First-principles data

We ran B3LYP on layered perovskite Sr2TiO4 (using the r²SCAN-relaxed structure) and found that its calculated bandgap is 3.83 eV. When Sr2TiO4 (I4/mmm) is measured, the band gap is 3.52 eV (powder, 295 K, diffuse reflectance).